Relaxed structures from a DFT study of Si on Pb's site in PbZrO3 (Pbam)

They can include metastable forms and reference structures, such as a clean host or a free molecule. Learned potentials proposed many of the starting structures, and made any amorphous part.

A periodic cell (48 O, 15 Pb, 1 Si and 16 Zr atoms, charge -1, net moment 1 μB), relaxed in HSE06 with forces of up to 0.14 eV/Å left:
80
Lattice="-5.9157 0 8.2202 5.9157 0 8.2202 0 11.8259 0" pbc="T T T"
O 0.211 2.808 1.415
O -0.133 8.936 1.751
Zr 1.442 4.477 2.009
Zr -1.421 7.356 2.048
O -0.033 5.855 2.085
O -0.016 11.813 2.425
Pb 1.809 7.58 4.024
O -1.246 1.846 4.096
O 1.5 4.075 4.061
O -1.538 7.598 4.078
O 1.319 10.039 4.101
Pb -1.818 4.532 4.197
Pb -1.12 10.354 4.231
Pb 1.141 1.476 4.283
O -2.957 5.885 5.822
O 0.01 11.822 5.819
O 2.953 5.845 5.856
O -2.866 11.756 5.917
O 2.953 0.024 6.036
Zr 4.358 1.449 6.099
Zr 1.418 4.478 6.12
O -0.085 5.846 6.085
O -3.174 8.682 6.092
Zr -1.59 1.482 6.183
Zr -1.442 7.397 6.153
Zr 1.562 10.341 6.179
Zr -4.416 10.477 6.236
O 0.226 2.758 6.347
O -2.71 3.146 6.282
O 2.722 8.665 6.259
O -0.211 9.032 6.308
O 3.117 3.033 6.352
O -1.204 1.204 8.216
O 4.791 1.233 8.216
Pb 1.183 1.615 8.219
Si -5.35 1.824 8.216
Pb -1.76 4.43 8.218
Pb 4.085 4.396 8.219
O 1.691 4.672 8.215
O -4.033 4.755 8.217
O 4.051 7.075 8.217
O -1.768 7.255 8.218
Pb 1.773 7.428 8.222
Pb -4.19 7.723 8.222
O -3.97 10.102 8.224
Pb -1.239 10.311 8.219
Pb 4.73 10.28 8.214
O 1.207 10.564 8.219
O 0.22 2.764 10.075
O 3.116 3.03 10.074
O -2.71 3.148 10.147
O -0.214 9.033 10.128
O 2.717 8.659 10.183
Zr -4.402 10.477 10.215
Zr 4.358 1.447 10.334
Zr -1.585 1.486 10.254
Zr 1.419 4.473 10.317
O -0.081 5.847 10.343
Zr -1.439 7.393 10.284
O -3.172 8.678 10.347
Zr 1.565 10.342 10.257
O 2.947 0.027 10.406
O -2.854 11.752 10.516
O 0.016 0.001 10.619
O 2.959 5.841 10.57
O -2.957 5.885 10.612
Pb 1.146 1.452 12.172
Pb -1.817 4.524 12.243
Pb -1.116 10.348 12.201
O -1.254 1.857 12.336
O 1.319 10.038 12.336
O 1.499 4.081 12.373
O -1.54 7.596 12.357
Pb 1.804 7.592 12.415
O -0.004 0.009 13.98
Zr 1.44 4.479 14.424
O -0.038 5.85 14.352
Zr -1.422 7.355 14.388
O -0.13 8.929 14.665
O 0.212 2.811 15.02

A periodic cell (48 O, 15 Pb, 1 Si and 16 Zr atoms, charge -2), relaxed in HSE06:
80
Lattice="-5.9157 0 8.2202 5.9157 0 8.2202 0 11.8259 0" pbc="T T T"
O 0.196 2.781 1.407
O -0.063 8.873 1.811
Zr 1.427 4.471 2.006
O -0.054 5.837 2.033
Zr -1.431 7.378 2.039
O -0.077 11.771 2.413
Pb 1.695 7.702 3.978
O -1.252 1.822 4.104
O 1.482 4.085 4.058
O -1.484 7.467 4.075
O 1.304 10.044 4.077
Pb -1.821 4.643 4.186
Pb -1.088 10.418 4.2
Pb 1.151 1.523 4.325
O 0.009 11.791 5.83
O -2.951 5.845 5.874
O 2.98 5.79 5.905
O 2.924 0.058 5.956
O -2.87 11.768 5.96
Zr 4.349 1.47 6.086
Zr 1.406 4.496 6.12
O -0.092 5.84 6.113
Zr -1.442 7.419 6.143
O -3.162 8.652 6.056
Zr -1.612 1.5 6.187
O 2.709 8.643 6.183
Zr 1.584 10.367 6.172
O 0.236 2.737 6.309
O 3.08 3.001 6.342
O -2.753 3.119 6.303
O -0.179 8.998 6.314
Zr -4.435 10.481 6.343
O -1.191 1.233 8.216
O 4.779 1.198 8.216
Pb 1.205 1.705 8.222
Si -5.367 1.794 8.218
Pb -1.785 4.488 8.213
Pb 4.05 4.475 8.235
O 1.649 4.578 8.214
O -4.058 4.756 8.217
O 4.018 7.079 8.216
O -1.782 7.213 8.218
Pb 1.753 7.561 8.216
Pb -4.154 7.656 8.223
O -3.666 10.015 8.22
Pb -1.229 10.395 8.216
Pb 4.89 10.39 8.233
O 1.307 10.49 8.218
O 0.227 2.745 10.108
O 3.083 2.999 10.072
O -2.753 3.123 10.131
O -0.185 9.005 10.119
Zr -4.421 10.485 10.101
Zr -1.606 1.506 10.25
Zr 4.347 1.463 10.349
Zr 1.401 4.483 10.322
O -0.087 5.842 10.32
Zr -1.438 7.414 10.293
O 2.702 8.632 10.259
Zr 1.587 10.362 10.261
O -3.159 8.651 10.381
O 2.902 0.071 10.503
O 2.99 5.778 10.511
O -2.857 11.762 10.467
O -2.953 5.848 10.563
O 0.013 11.797 10.615
Pb 1.151 1.467 12.149
Pb -1.824 4.627 12.249
Pb -1.09 10.408 12.23
O -1.265 1.837 12.327
O 1.486 4.096 12.375
O -1.484 7.479 12.357
O 1.3 10.037 12.354
Pb 1.686 7.702 12.462
O -0.044 11.809 13.98
Zr 1.425 4.47 14.424
O -0.055 5.837 14.396
Zr -1.428 7.376 14.393
O -0.067 8.875 14.609
O 0.197 2.785 15.032

A periodic cell (48 O, 15 Pb, 1 Si and 16 Zr atoms, charge +1, net moment 1 μB), relaxed in HSE06 with forces of up to 0.17 eV/Å left:
80
Lattice="-5.9157 0 8.2202 5.9157 0 8.2202 0 11.8259 0" pbc="T T T"
O 0.265 2.799 1.408
O -0.171 8.945 1.838
O -0.046 5.832 2.144
Zr -1.414 7.343 2.067
O -0.023 11.8 2.42
O -1.261 1.848 4.085
O 1.533 4.074 4.061
Pb 1.849 7.462 4.06
O -1.64 7.683 4.106
O 1.334 10.011 4.116
Pb -1.798 4.437 4.165
Pb -1.105 10.317 4.15
Pb 1.146 1.445 4.269
O -2.986 5.931 5.796
O 2.918 5.902 5.843
O -0.007 11.812 5.803
O 2.925 0.029 6.017
O -0.079 5.836 6.035
O -2.89 11.794 5.965
Zr 4.338 1.405 6.075
Zr 1.417 4.456 6.117
Zr -1.565 1.476 6.183
Zr -4.427 4.508 6.189
Zr -1.415 7.376 6.17
Zr 1.537 10.334 6.169
Zr -4.361 10.438 6.166
O 0.246 2.754 6.333
O 3.175 3.055 6.347
O -2.684 3.165 6.283
O -3.145 8.734 6.326
O 2.779 8.737 6.391
O -0.179 8.991 6.37
O -1.187 1.211 8.218
O 4.882 1.182 8.216
Pb 1.198 1.593 8.215
Si -5.469 1.963 8.217
Pb -1.71 4.419 8.217
Pb 4.055 4.446 8.216
O 1.714 4.644 8.217
O -4.022 4.792 8.216
O -1.771 7.102 8.216
O 4.131 7.091 8.217
Pb 1.808 7.46 8.219
Pb -4.162 7.606 8.222
Pb 4.805 10.158 8.221
Pb -1.167 10.295 8.22
O -4.669 10.446 8.217
O 1.174 10.636 8.215
O 2.789 8.746 10.034
O 0.252 2.75 10.103
O 3.183 3.062 10.09
O -3.136 8.742 10.102
O -0.17 8.982 10.058
O -2.679 3.172 10.152
Zr -4.431 4.512 10.244
Zr -1.567 1.474 10.25
Zr 1.417 4.458 10.313
Zr -1.417 7.378 10.266
Zr 1.536 10.332 10.265
Zr -4.361 10.437 10.271
O 2.918 0.035 10.411
Zr 4.338 1.401 10.357
O -0.091 5.824 10.397
O -2.9 11.804 10.473
O -2.994 5.936 10.635
O 2.913 5.906 10.591
O -0.013 11.809 10.631
Pb 1.146 1.45 12.159
O -1.26 1.853 12.348
Pb -1.795 4.438 12.254
O -1.64 7.679 12.328
O 1.337 10.013 12.318
Pb -1.103 10.32 12.297
O 1.534 4.075 12.371
Pb 1.847 7.463 12.393
O -0.022 11.8 14.009
O -0.035 5.84 14.287
Zr -1.411 7.341 14.37
O -0.178 8.95 14.591
O 0.262 2.8 15.026

A periodic cell (48 O, 15 Pb, 1 Si and 16 Zr atoms, charge +2), relaxed in DD-RSH-CAM:
80
Lattice="-5.9157 0 8.2202 5.9157 0 8.2202 0 11.8259 0" pbc="T T T"
O 0.488 2.462 1.345
O -0.079 8.946 1.637
O -0.053 5.75 2.086
Zr -1.333 7.313 2.053
Zr 1.474 10.495 2.154
O -0.174 11.722 2.531
O -1.271 1.883 4.093
O 1.599 4.135 4.06
Pb 1.91 7.33 4.143
O -1.66 7.659 4.092
O 1.381 10.052 4.09
Pb -1.801 4.282 4.172
Pb 1.129 1.459 4.307
Pb -1.236 10.352 4.278
O -0.053 11.81 5.808
O -2.921 0.006 5.858
O -3.053 5.991 5.885
O 2.882 6.006 5.924
O 2.829 0.082 6
Zr 4.314 1.36 6.076
Zr 1.446 4.459 6.128
O -0.059 5.836 6.061
Zr -1.58 1.447 6.181
O -2.62 3.204 6.242
Zr -4.416 4.426 6.236
Zr -1.401 7.319 6.168
Zr 1.51 10.322 6.189
O 0.287 2.752 6.29
O 3.252 3.114 6.273
O -0.181 8.975 6.316
O 2.869 8.826 6.457
O -3.125 8.949 6.545
O -4.763 0.04 8.211
O 4.699 1.183 8.217
O -1.232 1.352 8.218
Si -5.482 1.509 8.215
Pb 1.146 1.605 8.216
Pb -1.686 4.344 8.217
Pb 4.104 4.33 8.215
O 1.766 4.528 8.217
O -3.985 4.695 8.217
O 4.181 7.134 8.218
O -1.68 7.179 8.217
Pb 1.879 7.437 8.22
Pb -4.132 7.582 8.218
Pb 4.531 10.034 8.221
Pb -1.29 10.085 8.22
O 1.203 10.578 8.217
O -3.122 8.95 9.889
O 2.873 8.831 9.974
O 0.29 2.751 10.145
O -0.178 8.972 10.115
O 3.256 3.118 10.164
O -2.617 3.207 10.192
Zr -4.417 4.427 10.199
Zr 1.51 10.322 10.247
Zr -1.581 1.447 10.254
Zr 1.446 4.461 10.306
Zr -1.402 7.319 10.268
O 2.828 0.084 10.43
Zr 4.315 1.359 10.357
O -0.063 5.832 10.373
O -3.054 5.991 10.55
O 2.878 6.012 10.512
O -2.925 0.009 10.577
O -0.054 11.81 10.627
Pb 1.128 1.463 12.125
Pb -1.233 10.353 12.163
O -1.27 1.886 12.341
Pb -1.8 4.288 12.257
Pb 1.909 7.329 12.302
O -1.659 7.657 12.343
O 1.381 10.055 12.344
O 1.6 4.137 12.374
O -0.176 11.721 13.899
O -0.05 5.752 14.348
Zr 1.474 10.498 14.284
Zr -1.333 7.314 14.383
O -0.08 8.946 14.797
O 0.485 2.463 15.085

A periodic cell (48 O, 15 Pb, 1 Si and 16 Zr atoms), relaxed in DD-RSH-CAM with forces of up to 0.18 eV/Å left:
80
Lattice="-5.9157 0 8.2202 5.9157 0 8.2202 0 11.8259 0" pbc="T T T"
O 0.198 2.862 1.417
Zr 1.427 4.504 1.999
O -0.184 8.951 1.99
O 0.015 5.903 2.11
Zr -1.428 7.32 2.095
O -0.046 11.759 2.388
Pb 1.808 7.608 3.854
O -1.262 1.818 4.075
O 1.626 4.169 4.073
O -1.693 7.587 4.113
O 1.334 10.04 4.109
Pb -1.076 10.292 4.088
Pb -1.855 4.31 4.305
Pb 1.135 1.532 4.362
O 0.001 0.007 5.832
O -2.971 5.917 5.934
O 2.924 0.038 6.048
O -2.869 11.758 5.98
Zr 4.369 1.403 6.132
Zr 1.431 4.505 6.125
O -0.084 5.824 6.099
Zr -1.57 1.42 6.188
O 0.246 2.758 6.2
O -2.661 3.166 6.196
O 2.945 5.881 6.213
Zr -1.401 7.335 6.158
O -3.203 8.712 6.208
Zr 1.553 10.364 6.165
Zr -4.382 10.496 6.177
O 3.134 3.004 6.347
O -0.193 8.989 6.304
O 2.798 8.787 6.354
O 4.866 1.272 8.217
O -1.214 1.467 8.218
Pb 1.227 1.83 8.217
Si -5.33 1.91 8.217
Pb -1.791 4.27 8.218
O 1.553 4.288 8.216
Pb 4.024 4.338 8.22
O -4.039 4.67 8.218
O -1.743 7.393 8.217
Pb 1.913 7.549 8.222
O 4.282 7.471 8.217
Pb -4.132 7.679 8.218
Pb 4.767 9.956 8.221
Pb -1.104 10.098 8.217
O -4.629 10.198 8.216
O 1.186 10.464 8.217
O 3.136 3.009 10.088
O 2.799 8.789 10.077
O -0.191 8.987 10.126
Zr -1.569 1.421 10.248
O 0.248 2.758 10.235
O -2.66 3.167 10.237
O 2.94 5.886 10.215
O -3.203 8.714 10.226
Zr 4.369 1.404 10.304
Zr 1.431 4.504 10.309
O -0.085 5.823 10.334
Zr -1.402 7.335 10.276
Zr 1.552 10.366 10.27
Zr -4.382 10.499 10.256
O 2.922 0.041 10.385
O -2.973 5.92 10.501
O -2.869 11.76 10.453
O 0.001 0.008 10.603
Pb 1.132 1.53 12.075
Pb -1.859 4.312 12.131
O -1.693 7.588 12.321
O 1.334 10.038 12.323
O -1.262 1.821 12.36
O 1.626 4.173 12.361
Pb -1.076 10.29 12.353
Pb 1.81 7.605 12.581
O -0.043 11.761 14.043
O 0.017 5.907 14.324
Zr -1.43 7.321 14.342
Zr 1.427 4.505 14.437
O -0.186 8.954 14.441
O 0.2 2.862 15.019

A periodic cell (48 O, 15 Pb, 1 Si and 16 Zr atoms, charge -1, net moment 1 μB), relaxed in DD-RSH-CAM:
80
Lattice="-5.9157 0 8.2202 5.9157 0 8.2202 0 11.8259 0" pbc="T T T"
O 0.195 2.838 1.408
O -0.142 8.94 1.79
Zr 1.422 4.507 1.991
O -0.007 5.881 2.06
Zr -1.41 7.345 2.051
O -0.021 11.795 2.408
Pb 1.823 7.68 4.01
O -1.262 1.802 4.093
O 1.606 4.167 4.06
O -1.613 7.543 4.079
O 1.32 10.044 4.105
Pb -1.916 4.414 4.221
Pb 1.115 1.507 4.35
Pb -1.106 10.332 4.253
O 0.017 11.822 5.823
O -2.917 5.858 5.947
O -2.852 11.738 5.95
O 2.95 0.013 6.066
Zr 4.36 1.428 6.108
Zr 1.409 4.517 6.119
O 2.983 5.806 6.062
O -0.044 5.882 6.13
Zr -1.44 7.352 6.14
O -3.182 8.693 6.079
Zr -1.598 1.449 6.191
O 0.237 2.763 6.222
O -2.708 3.128 6.24
O 2.72 8.684 6.221
O -0.24 9.04 6.229
Zr 1.563 10.363 6.18
Zr -4.422 10.489 6.229
O 3.123 2.999 6.303
O 4.814 1.266 8.214
O -1.213 1.432 8.217
Pb 1.206 1.85 8.223
Si -5.363 1.884 8.215
Pb -1.82 4.264 8.216
O 1.598 4.333 8.216
Pb 4.025 4.393 8.236
O -4.047 4.655 8.216
O 4.117 7.245 8.216
O -1.714 7.525 8.219
Pb 1.853 7.593 8.22
Pb -4.162 7.765 8.225
O -4.018 10.091 8.225
Pb -1.228 10.086 8.217
Pb 4.742 10.237 8.216
O 1.214 10.34 8.217
O 3.126 2.998 10.115
Zr -1.592 1.457 10.246
O 0.234 2.766 10.204
O -2.709 3.131 10.189
O 2.714 8.674 10.223
O -0.241 9.04 10.205
Zr -4.404 10.489 10.224
Zr 4.361 1.42 10.326
Zr 1.406 4.511 10.321
O -0.042 5.88 10.303
Zr -1.437 7.347 10.296
Zr 1.566 10.36 10.255
O 2.939 0.019 10.376
O 2.992 5.797 10.354
O -3.182 8.688 10.361
O -2.922 5.86 10.487
O -2.841 11.737 10.487
O 0.02 11.824 10.618
Pb 1.117 1.474 12.116
Pb -1.914 4.404 12.224
Pb -1.103 10.327 12.181
O -1.271 1.819 12.337
O 1.322 10.044 12.329
O 1.611 4.176 12.373
O -1.62 7.541 12.355
Pb 1.813 7.692 12.433
O -0.002 0.002 13.975
Zr 1.42 4.508 14.442
O -0.009 5.878 14.372
Zr -1.409 7.343 14.383
O -0.137 8.934 14.617
O 0.196 2.84 15.024

A periodic cell (48 O, 15 Pb, 1 Si and 16 Zr atoms, charge -2), relaxed in DD-RSH-CAM:
80
Lattice="-5.9157 0 8.2202 5.9157 0 8.2202 0 11.8259 0" pbc="T T T"
O 0.177 2.808 1.405
O -0.07 8.879 1.853
Zr 1.405 4.49 1.994
O -0.051 5.839 2.027
Zr -1.412 7.37 2.044
O -0.092 11.747 2.391
Pb 1.786 7.719 3.99
O -1.266 1.785 4.103
O 1.563 4.149 4.056
O -1.594 7.448 4.075
O 1.314 10.063 4.083
Pb -1.906 4.546 4.245
Pb -1.053 10.389 4.189
Pb 1.138 1.528 4.378
O 0.009 11.798 5.838
O -2.943 5.838 5.945
O 2.904 0.07 5.979
O 2.972 5.791 6.037
O -2.873 11.762 6.006
Zr 4.346 1.46 6.085
Zr 1.406 4.519 6.117
O -0.09 5.84 6.11
Zr -1.431 7.393 6.14
O -3.158 8.659 6.057
Zr -1.614 1.465 6.191
O 0.238 2.744 6.23
O 2.73 8.678 6.179
Zr 1.586 10.377 6.168
O 3.083 2.989 6.302
O -2.724 3.129 6.265
O -0.196 9.003 6.26
Zr -4.429 10.478 6.334
O 4.795 1.225 8.215
O -1.201 1.379 8.217
Si -5.387 1.843 8.216
Pb 1.219 1.849 8.222
Pb -1.834 4.359 8.21
O 1.58 4.356 8.216
O -4.069 4.669 8.216
O 4.081 7.184 8.215
O -1.745 7.381 8.218
Pb -4.112 7.695 8.224
Pb 1.827 7.681 8.212
O -3.683 10 8.219
Pb -1.235 10.246 8.216
O 1.304 10.335 8.217
Pb 4.903 10.404 8.237
Pb 4.005 4.485 8.266
O 3.096 2.992 10.102
Zr -4.414 10.479 10.109
Zr -1.609 1.471 10.244
O 0.238 2.745 10.197
O -2.725 3.132 10.167
O -0.201 9.007 10.171
Zr 1.394 4.509 10.328
O -0.086 5.843 10.326
Zr -1.43 7.39 10.296
O 2.725 8.666 10.262
Zr 1.587 10.371 10.264
Zr 4.345 1.448 10.35
O 2.986 5.769 10.365
O -3.159 8.659 10.377
O -2.866 11.761 10.424
O 2.881 0.085 10.476
O -2.948 5.843 10.493
O 0.01 11.799 10.606
Pb 1.132 1.48 12.09
Pb -1.913 4.527 12.2
Pb -1.054 10.382 12.247
O -1.278 1.802 12.327
O 1.311 10.056 12.348
O 1.573 4.16 12.376
O -1.599 7.467 12.357
Pb 1.772 7.724 12.456
O -0.06 11.784 13.998
Zr 1.4 4.489 14.437
O -0.045 5.844 14.392
Zr -1.408 7.366 14.389
O -0.071 8.88 14.56
O 0.181 2.809 15.028

A periodic cell (48 O, 15 Pb, 1 Si and 16 Zr atoms, charge +1, net moment 1 μB), relaxed in DD-RSH-CAM:
80
Lattice="-5.9157 0 8.2202 5.9157 0 8.2202 0 11.8259 0" pbc="T T T"
O 0.252 2.85 1.422
O -0.188 8.965 1.986
O 0.022 5.903 2.1
Zr -1.422 7.315 2.094
O -0.038 11.795 2.395
Pb 1.818 7.64 3.865
O -1.28 1.824 4.086
O 1.671 4.2 4.073
O -1.687 7.582 4.109
O 1.321 10.035 4.106
Pb -1.088 10.24 4.108
Pb -1.836 4.222 4.252
Pb 1.135 1.472 4.358
O -0.008 0.007 5.821
O 2.896 0.024 6.025
O -2.958 5.945 5.986
O -2.913 11.795 6.036
Zr 4.324 1.363 6.088
Zr 1.434 4.489 6.111
O -0.048 5.838 6.114
Zr -1.563 1.409 6.194
O 0.26 2.761 6.2
O -2.65 3.162 6.207
Zr -4.433 4.556 6.206
Zr -1.387 7.318 6.155
O -3.208 8.727 6.201
Zr 1.529 10.331 6.173
Zr -4.402 10.486 6.18
O 3.166 3.012 6.275
O 2.965 5.868 6.32
O 2.791 8.772 6.333
O -0.216 9.009 6.268
O 4.85 1.274 8.217
O -1.222 1.485 8.218
Pb 1.217 1.829 8.217
Si -5.521 2.066 8.216
Pb -1.755 4.242 8.216
O 1.596 4.237 8.216
Pb 3.973 4.452 8.221
O -4.02 4.643 8.217
O -1.713 7.456 8.217
Pb 1.905 7.511 8.224
O 4.297 7.499 8.217
Pb -4.106 7.666 8.218
Pb 4.744 9.931 8.219
Pb -1.15 10.053 8.217
O -4.645 10.267 8.216
O 1.173 10.416 8.216
O 2.96 5.873 10.104
O 2.791 8.774 10.098
Zr -1.563 1.411 10.242
O 0.261 2.762 10.232
O 3.17 3.016 10.157
O -2.649 3.164 10.227
Zr -4.432 4.554 10.228
O -3.207 8.729 10.232
O -0.215 9.007 10.162
Zr 4.324 1.363 10.346
Zr 1.433 4.487 10.322
O -0.048 5.838 10.317
Zr -1.388 7.318 10.279
Zr 1.527 10.334 10.261
Zr -4.402 10.487 10.253
O 2.896 0.025 10.407
O -2.96 5.946 10.449
O -2.915 11.798 10.397
O -0.006 0.01 10.612
Pb 1.131 1.471 12.079
Pb -1.839 4.226 12.186
O -1.279 1.828 12.348
O -1.686 7.585 12.324
O 1.322 10.034 12.326
Pb -1.088 10.235 12.332
O 1.671 4.204 12.359
Pb 1.818 7.638 12.571
O -0.036 11.797 14.035
O 0.025 5.907 14.333
Zr -1.424 7.316 14.341
O -0.19 8.968 14.443
O 0.253 2.851 15.011

A periodic cell (48 O, 16 Pb and 16 Zr atoms), relaxed in HSE06:
80
Lattice="-5.9157 0 8.2202 5.9157 0 8.2202 0 11.8259 0" pbc="T T T"
O 0.177 2.823 1.837
O -0.19 8.986 1.848
Zr 1.395 4.467 2.063
Zr -1.432 7.373 2.062
O -0.004 5.921 2.214
O -0.002 11.8 2.41
Pb 1.832 7.476 4.04
O -1.325 1.788 4.113
O 1.632 4.084 4.107
Pb -1.856 4.486 4.109
O -1.656 7.708 4.117
O 1.34 9.99 4.113
Pb -1.128 10.393 4.104
Pb 1.105 1.541 4.163
O -2.946 5.877 5.826
O 2.969 5.872 5.828
O -0.005 11.802 5.804
O -0.016 5.905 6.032
O -2.929 11.793 6.048
O 2.971 11.81 6.025
Zr -1.551 1.464 6.166
Zr 4.37 1.463 6.165
Zr 1.405 4.471 6.154
Zr -1.409 7.376 6.168
Zr -4.376 10.389 6.156
Zr 1.543 10.373 6.159
O 0.203 2.797 6.337
O -3.188 8.695 6.331
O -2.79 3.06 6.419
O 3.127 3.057 6.409
O 2.761 8.729 6.388
O -0.184 8.99 6.404
O -1.162 1.183 8.221
O 4.737 1.168 8.221
Pb -4.744 1.618 8.222
Pb 1.183 1.591 8.223
Pb 4.086 4.346 8.221
Pb -1.833 4.364 8.22
O -4.174 4.716 8.221
O 1.736 4.695 8.22
O -1.793 7.136 8.221
O 4.145 7.112 8.221
Pb -4.151 7.524 8.223
Pb 1.782 7.51 8.225
Pb -1.154 10.286 8.224
Pb 4.763 10.258 8.224
O -4.711 10.58 8.22
O 1.188 10.644 8.221
O -2.789 3.062 10.023
O 3.126 3.057 10.033
O -0.181 8.989 10.036
O 0.201 2.799 10.101
O -3.182 8.7 10.107
O 2.764 8.732 10.052
Zr -1.551 1.466 10.278
Zr 4.371 1.463 10.278
Zr 1.404 4.472 10.287
Zr -1.41 7.377 10.275
Zr -4.374 10.389 10.288
Zr 1.544 10.374 10.284
O -0.02 5.902 10.407
O -2.928 11.794 10.393
O 2.972 11.81 10.415
O -2.95 5.88 10.617
O 2.969 5.873 10.61
O -0.005 11.803 10.638
Pb 1.106 1.539 12.286
O -1.324 1.788 12.329
O 1.632 4.085 12.334
Pb -1.853 4.489 12.33
O -1.655 7.706 12.325
O 1.341 9.989 12.328
Pb -1.129 10.392 12.339
Pb 1.83 7.482 12.411
O -0.002 11.799 14.029
O -0.005 5.92 14.23
Zr 1.395 4.468 14.379
Zr -1.432 7.375 14.382
O 0.178 2.821 14.604
O -0.191 8.986 14.593
